Calculated properties

At the WC level, L12 PtNi3 shows a magnetization M of 0.58 μ_B/atom. Measurements on it find a saturation moment per atom of 0.38 μB (Cu3Au type (L1_2), ordered, annealed, ordered; extrapolated to 0 K).

According to DFT (PBEsol), L21 VMn2Al(110) surface (thickness t = 4.1 Å) (remark: doubtful) has a magnetization M of 0.76 μ_B/atom.

According to HSEsol, monoclinic NiPdPt2Co4O8 [C2/m, #12] (remark: doubtful: a missing or small moment may come from starting with too little spin, or none) has a magnetization M of 0.00 μ_B/atom.

At the DFT-LDA level, trigonal MnSiSb2(11-20) surface [P3m1, #156] (thickness t = 8.1 Å) shows a magnetization M of 0.78 μ_B/atom.

According to DFT-LDA, orthorhombic Hf4TiCrC2N4 [Amm2, #38] (remark: doubtful) has a magnetization M of 0.19 μ_B/atom.

At the DFT (PBEsol) level, the (001) surface of FeCoP [Pnma] (9.7 Å film) shows a magnetization M of 0.70 μ_B/atom.

According to DFT (PBE), trigonal CrMnTe2(10-10) surface [P-3m1, #164] (thickness t = 14.2 Å) has a magnetization M of 1.88 μ_B/atom.

At the DFT (PBEsol) level, the (101) surface of L10 FePt [P4/mmm] (13.1 Å film) shows a magnetization M of 1.64 μ_B/atom.

At the DFT (PBE) level, hexagonal RhCo(11-20) surface [P-6m2, #187] (thickness t = 5.3 Å) shows a magnetization M of 1.50 μ_B/atom.

At the PBE+U level, the (11-20) surface of CdMnTe2 [P3m1] (9.0 Å film) (remark: not the ground state) shows a magnetization M of 1.25 μ_B/atom.

According to DFT (PBEsol), a (100) film of Li2VAlO4 (about 10 Å thick (on the ordered crystal's own axes)) has a magnetization M of 0.25 μ_B/atom.

At the DFT-LDA level, Fe2AlO4 spinel [Fd-3m] shows a magnetization M of 1.29 μ_B/atom.

According to r2SCAN meta-GGA, a (100) film of NiPt (approximately 9 Å thick, {111} in cubic notation, with copper replacing the outermost platinum) has a magnetization M of 0.49 μ_B/atom.

At the DFT (PBEsol) level, orthorhombic CrFe2(001) surface [Fmmm, #69] (thickness t = 17.8 Å) (remark: not the ground state) shows a magnetization M of 1.25 μ_B/atom.

According to DFT (PBEsol), orthorhombic FeB4(010) surface [Pnnm, #58] (thickness t = 7.9 Å) has a magnetization M of 0.06 μ_B/atom.

At the DFT-LDA level, hexagonal Mn3Sn(0001) surface [P63/mmc, #194] (thickness t = 8.5 Å) shows a magnetization M of 1.78 μ_B/atom.

At the DFT (PBEsol) level, the (100) surface of PrNi2B2C [I4/mmm] (3.6 Å film) shows a magnetization M of 0.34 μ_B/atom.

According to DFT (PBE), a (10-10) film of Ti2O (ca. 10 Å thick, outermost titanium exchanged for cobalt) has a magnetization M of 0.16 μ_B/atom.

According to r2SCAN+rVV10, a sheet of monoclinic CuNi3I8 [C2/m, #12] (2L) has a magnetization M of 0.53 μ_B/atom.

According to DFT-LDA, trigonal MnZnTe2(10-10) surface [P-3m1, #164] (thickness t = 14.2 Å) has a magnetization M of 1.17 μ_B/atom.

According to DFT-LDA, hexagonal Fe3Sn [P63/mmc, #194] has a magnetization M of 1.55 μ_B/atom. As measured, Fe3Sn (P63/mmc) has a net moment of 1.7 μB/atom (at 2 K, by SQUID magnetometry, on a single crystal).

According to DFT (PBEsol), orthorhombic CoNiSi2(110) surface [Pmm2, #25] (thickness t = 6.5 Å) has a magnetization M of 0.01 μ_B/atom.

According to DFT (PBEsol), a (110) film of Ni (around 9 Å in thickness) has a magnetization M of 0.68 μ_B/atom.

According to LDA (VWN), hcp Co(0001) surface [P63/mmc, #194] (thickness t = 12.1 Å) has a magnetization M of 1.64 μ_B/atom.

According to r2SCAN meta-GGA, orthorhombic V4Co2Ni2Si3Ge [Fmm2, #42] has a magnetization M of 0.17 μ_B/atom.

According to r2SCAN meta-GGA, a (001) film of Ti (about 12 Å thick, with Fe for the outermost Ti) has a magnetization M of 0.70 μ_B/atom.

At the r2SCAN+rVV10 level, hexagonal RbFeCl3(10-10) surface [P63/mmc, #194] (thickness t = 12.2 Å) shows a magnetization M of 0.80 μ_B/atom.

According to DFT (PBEsol), the (11-20) surface of CoAg [P-6m2] (6.7 Å film) has a magnetization M of 0.87 μ_B/atom.

According to WC, NiAs-type CrTe(11-20) surface [P63/mmc, #194] (thickness t = 4.1 Å) has a magnetization M of 2.00 μ_B/atom.

According to DFT (PBE), orthorhombic TiVO4 [Cmmm, #65] has a magnetization M of 0.17 μ_B/atom.

At the DFT (PBE) level, rhombohedral Nb3V3Ga2 [R32, #155] (remark: doubtful) shows a magnetization M of 0.12 μ_B/atom.

According to revPBE, rhombohedral Fe2Co3PtNi2 [R3m, #160] has a magnetization M of 1.53 μ_B/atom.